DFT results

## GaAl3O6 in Pna21
DFT (r2SCAN) results
atomic volume: 9.2 Å3/atom

## Cu2Mo2Te5 in P-3m1, no. 164
r2SCAN+rVV10 results
atomic volume: 23.9 Å3/atom

## La3LuO6 in P-6m2, no. 187
DFT (r2SCAN) results
atomic volume: 17.6 Å3/atom

## Ni3Pd4Cu in P4mm, no. 99
DFT (r2SCAN) results
atomic volume: 12.9 Å3/atom

## BaSn2As2 in P63/mmc, no. 194
r2SCAN+rVV10 results
atomic volume: 29.0 Å3/atom

## GeSeS in R-3m, no. 166
r2SCAN+rVV10 results
atomic volume: 21.7 Å3/atom

## Sc3Pt2In3 in P-62m, no. 189
DFT (r2SCAN) results
atomic volume: 20.2 Å3/atom

## Lu4FeCo3C4 in P-4m2, no. 115
DFT-PBEsol results
atomic volume: 13.7 Å3/atom

## LaYSnSe5 in Pbam, no. 55, spin polarization neglected
r2SCAN+rVV10 results
atomic volume: 24.7 Å3/atom

## LaTiN2 in P4/nmm, no. 129
DFT (r2SCAN) results
atomic volume: 14.4 Å3/atom

## TaIr in Pmma, no. 51
r2SCAN+rVV10 results
atomic volume: 15.7 Å3/atom
experimental value: volume = 15.47 Å³/atom (diffraction)

## Er2Al3N5 in Cmc21, no. 36
DFT (r2SCAN) results
atomic volume: 12.2 Å3/atom

## ScBe4C2N in R3m, no. 160
r2SCANh results
atomic volume: 7.9 Å3/atom

## IrSbTe4 in P-1, no. 2
r2SCAN+rVV10 results
atomic volume: 28.9 Å3/atom

## Ba2Pb2NiFe2O8 in I4/mmm, no. 139
r2SCAN+U+rVV10 results
atomic volume: 15.3 Å3/atom

## PtTi3O8 in Pmmm, no. 47
hybrid DFT (HSE06) results
atomic volume: 10.4 Å3/atom

## VSe (vanadium monoselenide) in P63/mmc, no. 194
HSE06+D3 results
atomic volume: 17.6 Å3/atom
experimental value: volume = 16.59 Å³/atom (diffraction)

## Ge2ReO6 in P-31m, no. 162
DFT (r2SCAN) results
atomic volume: 9.9 Å3/atom

## NiIn2Sb3 in C2/c, no. 15
DFT (r2SCAN) results
atomic volume: 24.9 Å3/atom

## Zn2SiO4 (zinc silicate) in Fddd, no. 70
DFT (r2SCAN) results
atomic volume: 10.6 Å3/atom
experimental value: Zn2SiO4 (R-3): volume = 12.46 Å³/atom (diffraction)

## SrNbWO6 in Pnma
DFT (r2SCAN) results
atomic volume: 13.3 Å3/atom

## PtSiO4 in I41/a, no. 88
DFT (r2SCAN) results
atomic volume: 9.3 Å3/atom

## Bi2CoO5 in P1, no. 1
r2SCAN+U+rVV10 results
atomic volume: 12.9 Å3/atom

## KBiScOsO6 in P21
hybrid DFT (HSE06) results
atomic volume: 13.1 Å3/atom